First-principles data

Crystal	Theory	Cell volume per atom [Å³ per atom]	experiment
brucite (Mg(OH)2)	optB86b-vdW	8	volume 8.20 Å³/atom (diffraction)